Computed values

Calculations on ordered CdS0.25Se0.25Te0.5 (space group P3m1) (P3m1 order with 40% unlike pairs) with GGA-PBE yield a unit-cell parameter a of 4.484 Å, a c-axis lattice parameter of 14.69 Å, a density of 5.296 g/cm3 and an average nearest-neighbor distance of 2.690 Å.

Calculations on Cu (space group Fm-3m) with SCAN yield a density of states N(E) averaged over approximately EF ± 0.2 eV of 0.284 states/eV per atom and an avg. Fermi velocity vF of 11.45 10⁵ m/s.

With GW (G0W0 from PBE), we obtain for SnSiO4 (space group P21212) a theoretical electronic band gap of 4.5 eV.

Calculations on HfSn2SiO8 (space group Pmmm) (+2% biaxial strain in the (001) plane, other dimensions held) with rSCAN yield a CBM effective mass of 0.28 mₑ.

With GGA-PBE, we obtain for NaLiS2 (space group P3m1) a V/N of 20 A^3/atom.

In the lab, ZrN (Fm-3m) at ambient pressure shows a C12 of 88 GPa (295 K, neutron scattering), a C44 of 138 GPa (295 K, neutron scattering) and a Poisson's ratio of 0.25. In the lab, ZrN (fcc, Fm-3m) at ambient pressure shows a Young's modulus of 510 GPa. In the lab, ZrN (rock salt, Fm-3m) at ambient pressure shows a shear modulus of 153 GPa (average shear modulus) and a C11 of 471 GPa. Calculations on ZrN (space group Fm-3m) (at 9 GPa) with PET-OMAD-S (machine-learned potential) yield a Hill shear modulus of 147.2 GPa, an E_VRH of 375.7 GPa, a second-order elastic constant C11 of 619.4 GPa, a second-order elastic constant C12 of 110.9 GPa, a second-order elastic constant C44 of 100.3 GPa and a νH of 0.277.

With LDA, we obtain for MnFePtNi (space group P4mm) a total magnetic moment per atom of 0.0 Bohr magnetons per atom.

Calculations on BaZnO2 (space group P3121) with HSE yield a theoretical lowest direct band-gap energy E_dir of 3.995 eV.